Computed values

Within optB88-vdW, NiNb2O6 (Pbcn) is found to have a unit-cell edge length a of 14.039 angstrom, a unit cell dimension b of 5.714 angstrom and a unit-cell edge length c of 5.047 angstrom. Experiment gives it a = 14.032, b = 5.687, c = 5.033 Å (diffraction, on the paper's own axes).